Calculated properties

Formula & Symmetry & Case & measured & Theory & Average volume per atom [Å³/atom] \\
\hline
Cu2ZnSnS4 & Ama2 & +2.4% uniaxial strain along [100] & unstrained Cu2ZnSnS4 (I-4): volume = 20.02 Å³/atom (293 K, diffraction) & r2SCAN & 20.1 \\